Computed values

We ran DFT-r2SCAN on the (111) surface plane of Li6Sn8SbBr24 (space group C2/c) (remark: perhaps lowered by a distortion) and found that its surface energy is 0.07 J/m^2. As measured, GaSb (F-43m) has a band gap of 0.81 eV (zincblende, 4 K) and a band gap of 0.73 eV (298 K). When gallium antimonide-I is calculated with DFT-HSE06, the computed minimum direct band gap is 0.86 eV and the computed band-gap energy (incl. SOC) is 0.62 eV. We ran r2SCANh on AgIrO3 (silver iridium oxide) (space group Pmma) and found that its formation energy per atom is -0.54 eV/atom. Experiment gives Y2O3 (Ia-3) a volume of 14.87 Å³/atom (diffraction). We ran DFT-r2SCAN on A-type Y2O3 (space group P-3m1) (no spin) and found that its cell volume per atom is 13.5 Å3/atom. When Mn5Al4Bi (space group P4/nmm) is calculated with DFT-r2SCAN, the cell volume per atom is 16.3 Å3/atom. When SrLaAlGeO6 (space group F-43m) is calculated with G0W0@r2SCAN (with r2SCAN's spin-orbit coupling added), the computed G0W0+SOC direct band gap is 6.02 eV and the computed E_g,dir − E_g (G0W0+SOC) is 0.00 eV. When the (010) surface plane of Mn5Si (manganese silicide) (space group C2/m) is calculated with DFT-r2SCAN, the surface energy is 1.84 J/m^2. We ran DFT-HSE06 on AuHf2Ti9O24 (gold hafnium titanium oxide) (space group P2) and found that its cell volume per atom is 10.6 Å3/atom. When the (2-1-11) surface of Ag7Au2 (space group P-31m) is calculated with DFT-r2SCAN, the vacuum work function is 4.59 eV. When Hg15Se2 (space group P-3m1) is calculated with a learned potential, on slabs that it relaxed and DFT didn't, the area-weighted surface energy of the Wulff shape (MLIP-relaxed slabs, no DFT relaxation) is 0.39 J/m^2, the area fraction of the dominant facet family in the Wulff shape (MLIP-relaxed slabs, no DFT relaxation) is 36 %, the Wulff shape flatness (MLIP-relaxed slabs, no DFT relaxation) is 1.07, the equilibrium morphology elongation (slabs optimised with an ML potential, not with DFT) is 1 and the equilibrium morphology sphericity (slabs optimised by ML potential, not by DFT) is 0.95. When intermetallic Ti2PdHg (space group P4/nmm) is calculated with DFT-r2SCAN, the maximum on-site magnetic moment is 0.88 Bohr magnetons, the magnetisation μ_0M is 0.00 T, the absolute DOS spin polarization at E_F is 0.00 % and the lowest energy among non-FM spin configurations, referenced to FM is -8 meV per magnetic atom. We ran r2SCAN+rVV10 on the (001) surface of Ba3Sn(PF6)8 (space group Cm) and found that its surface energy is 0.19 J/m^2. When the (110) surface of LiFe2Ir4Ga (space group I41/amd) is calculated with DFT-r2SCAN, the vacuum work function is 4.75 eV. When Sc6Hf4C8Sb (space group P2/m) is calculated with DFT-r2SCAN, the cell volume per atom is 15.3 Å3/atom. We ran r2SCAN+rVV10 on the (101) surface of KNdCl4 (space group P4/mmm) (remark: 4f levels left out) and found that its valence band maximum below the vacuum level is 7.41 eV. When SnNbO3F (space group Pna2_1) is calculated with DFT-r2SCAN, the cell volume per atom is 14.3 Å3/atom.